X2 phase Y2SiO5 by HSE06 → calculated band gap 6.5 eV [experimental value: optical gap = 6.69 eV (8 K)]